DFT results

SrCa3S4 [P4/mmm, tetragonal] by PET-OMat-S (machine-learned potential) => VRH shear modulus G 36.85 GPa, E_VRH 90.28 GPa, single-crystal elastic constant C11 101.4 GPa, single-crystal elastic constant C12 39.54 GPa, single-crystal elastic constant C13 22.92 GPa, single-crystal elastic constant C33 119.0 GPa
iron monoaluminide [Cmcm, orthorhombic] by WC => magnetic moment per atom 0.83 μ_B/atom
Zn3TaVO8 [Cmc21, orthorhombic] by hybrid DFT (HSE06) => theoretical density 6.022 g/cc, mean nearest-neighbor separation 1.833 Å, cell length a 6.191 Å, lattice constant b 11.85 Å, cell parameter along the c axis 8.356 Å, average distance from V to its 4 nearest neighbors 1.712 Å
NaSrP [P-62m, hexagonal] by DFT-PBEsol => cell volume per atom 24.8 A^3/atom
W2Mo2Si7Ge [I4mm, tetragonal] by PET-OMat-S (machine-learned potential) => isotropic aggregate V_S 4.327 km s⁻¹, Debye temperature from elastic constants 592.2 K
TiAuAl [F-43m, cubic] by DFT (r2SCAN) => electron effective mass 0.73 mₑ
Fe2Al3Ga [C2] by SevenNet-0 (machine-learned potential) => isotropic aggregate V_S 2.138 km s⁻¹, Debye temperature from elastic constants 307.0 K
Au3Sn6BiSb2 [C2/m] by r²SCAN+SOC (remark: doubtful: it includes the strain energy of another functional's geometry) => enthalpy of formation -0.02 eV per atom
Ag2CdSiSeTe3 [Cm, monoclinic] by DFT (LDA) (remark: doubtful: the gap is so narrow that the bands may be inverted) => electron effective mass 0.06 mₑ
NaCl-type rubidium hydride by DFT (r2SCAN) => cell length a 6.004 Å, theoretical density 2.654 g/cc, mean nearest-neighbor separation 3.002 Å, average distance from H to its 6 nearest neighbors 3.002 Å; vs experiment: a = 6.05 Å (rock salt), density = 2.595 g/cm³ (rock-salt)
MgRhZn [I4mm, tetragonal] by DFT-PBEsol => K_0 99 GPa
Zr2PdSb3 [P-4m2, tetragonal] by optB88-vdW => cell volume per atom 22.8 A^3/atom
NbAu2 [P6/mmm, hexagonal] by DFT (r2SCAN) => cell length a 4.661 Å, cell parameter along the c axis 2.747 Å, theoretical density 15.64 g/cc, mean nearest-neighbor separation 2.710 Å; vs experiment: a = 4.63, c = 2.73 Å (diffraction)
WMo2C3 [Cm, monoclinic] by hybrid DFT (HSE06) => enthalpy of formation -0.20 eV per atom
lonsdaleite germanium by Tersoff (force field) => cell volume per atom 22.6 A^3/atom; vs experiment: Ge (Fd-3m): volume = 22.64 Å³/atom (298 K, diffraction)
potassium hydride [P63/mmc, hexagonal] by AFQMC => E_coh 1.841 eV per atom; vs experiment: KH (Fm-3m): cohesive energy = 88 kcal/mol (atomization energy per formula unit)
Al5BN6 [P31m, trigonal], +1% uniaxial strain along [0001] by DFT (r2SCAN) => lowest optical phonon frequency at Γ (imaginary shown as negative) 264.9 1/cm, average lattice thermal conductivity at 300 K 119.9 W m⁻¹ K⁻¹, basal-plane (⊥ c) lattice thermal conductivity at T = 300 K 117.7 W m⁻¹ K⁻¹, c-axis component of the lattice thermal conductivity tensor at 300 K 124.4 W m⁻¹ K⁻¹, Tr(κ_L)/3 at 300 K with zero isotopic mass variance 120.6 W m⁻¹ K⁻¹
MoNbV4 [F-43m, cubic] by DFT-PBEsol => K_0 215 GPa
Ti3Ru2Zn [P4/mmm, tetragonal] by PET-OMAD-S (machine-learned potential) => VRH shear modulus G 83.57 GPa, E_VRH 214.5 GPa, single-crystal elastic constant C11 301.3 GPa, single-crystal elastic constant C12 102.5 GPa, single-crystal elastic constant C13 112.4 GPa, single-crystal elastic constant C33 236.0 GPa
HfZr5N2 [C2, monoclinic] by HSE12s => DOS within ~0.4 eV of E_F 0.409 states/eV per atom, ΔE_mix vs. P6322 Hf3N and P6322 Zr3N -0.855 meV atom⁻¹
NbMn4Al [F-43m] by DFT (r2SCAN) => theoretical density 6.036 g/cc, mean nearest-neighbor separation 2.676 Å, cell length a 7.203 Å, mean Al-site bond distance (CN = 16) 3.022 Å
AlIn2GaO4F4 [Cm] by DFT (r2SCAN) => VRH shear modulus G 30.06 GPa, E_VRH 83.51 GPa, ω_max(Γ) of the simulation cell 763.8 1/cm, Poisson's ratio ν_H in the Hill approximation 0.389, longitudinal wave velocity of the polycrystalline aggregate 5.850 km s⁻¹, isotropic aggregate V_S 2.492 km s⁻¹
ZrAlSb2 [Amm2, orthorhombic] by SCAN (remark: doubtful: it includes the strain energy of another functional's geometry) => enthalpy of formation -0.48 eV per atom
Sr3Ca3GeO8 [C2/m, monoclinic], +1.5% biaxial strain in the (001) plane by DFT-PBEsol => E_strain 4.623 meV atom⁻¹, ⟨σ_∥⟩ (tension positive) 3.147 GPa
Al3In3P4As2 [P3m1] by DFT-PBEsol => single-crystal elastic constant C13 39.72 GPa, single-crystal elastic constant C33 137.3 GPa, single-crystal elastic constant C44 31.11 GPa, Poisson's ratio ν_H in the Hill approximation 0.285, Vickers hardness predicted by an empirical model 5.396 GPa, longitudinal wave velocity of the polycrystalline aggregate 5.393 km s⁻¹
Ti2Ta3WC3 [P3m1, trigonal] by HSE12s+SOC => calculated band gap E_g 0.00 eV
Sr2YSbO6 [C2/m] by DFT-PBEsol => cell volume per atom 14.0 A^3/atom
Rb4HClBr2 [P2/m] by SOGGA => enthalpy of formation -1.41 eV per atom
ScAgIn2 [Fm-3m] by DFT (LDA) => longitudinal wave velocity of the polycrystalline aggregate 3.777 km s⁻¹, isotropic aggregate V_S 1.699 km s⁻¹, Debye temperature from elastic constants 211.4 K
rhombohedral lithium niobate [R3c, rhombohedral], +0.5% biaxial strain in the (11-20) plane by evGW@r²SCAN => calculated direct band gap 5.995 eV; vs experiment: unstrained LiNbO3 (R3c): smallest direct gap = 3.9 eV (single crystal, 298 K, direct transition)
Cu2MgSiO4 [C2/m] by hybrid DFT (HSE06) => enthalpy of formation -1.91 eV per atom
NaLiClI [Cc, monoclinic] by DSH => calculated band gap E_g 6.80 eV